SiBr3 (C2/m): calculated and measured properties

Volume: calculated: r2SCAN+D3(BJ) 33.54 Å³/atom; rev-vdW-DF2 33.06 Å³/atom; SevenNet-l3i5+D3(BJ) (machine-learned potential) 33.73 Å³/atom; r2SCAN+rVV10 33.05 Å³/atom; DFT (LDA) 30.57 Å³/atom; r2SCAN+D4 34.13 Å³/atom; CHGNet 0.3.0+D3(BJ) (machine-learned potential) 31.38 Å³/atom | lab: 33.76 Å³/atom (173 K, diffraction)